Simulation summary

Crystal	Symmetry	Functional	Remark	Result	experimental value
3C-SiC	-	B3LYP	without LO-TO splitting	ω_max(Γ) 793 1/cm	highest zone-centre phonon 797.5 cm⁻¹ (3C (zinc blende), 292 K, FTIR reflectance)
Cu3PS4	Pmn21	DFT-PBE	-	formation enthalpy -0.3 eV per atom	-
Ca(OH)2	P-3m1	DFT (LDA)	-	formation enthalpy -2.2 eV per atom	formation enthalpy -985.2 kJ/mol (portlandite, 298.15 K)
LiYF4	I41/a	r2SCAN0	-	formation enthalpy -4.2 eV per atom	-
tetragonal Cl4 O1 W1	No. 79	r2SCAN+D4	-	a 8.541 Å; unit cell dimension c 3.916 Å	a = 8.48, c = 3.99 Å
Ba5Nb4O15	P-3m1	DFT (r2SCAN)	-	computed band-gap energy 3.2 eV	band gap 3.85 eV (layered perovskite)
bixbyite In2O3	No. 206	r2SCAN+D4	-	shear modulus of a randomly oriented polycrystal 64.9 GPa; tensile modulus (isotropic) 173 GPa; polycrystalline Poisson's ratio ν 0.333; second-order elastic constant C11 256 GPa; second-order elastic constant C12 130 GPa; second-order elastic constant C13 130 GPa	In2O3 (phase not stated): Young's modulus 160.03 GPa (film, 298 K, crystallised by plasma bombardment at -800 V bias, on glass, 30 nm indentation depth, nanoindentation)
Cu3N	Pm-3m	LAK	-	a 3.859 Å	a = 3.8 Å (cubic)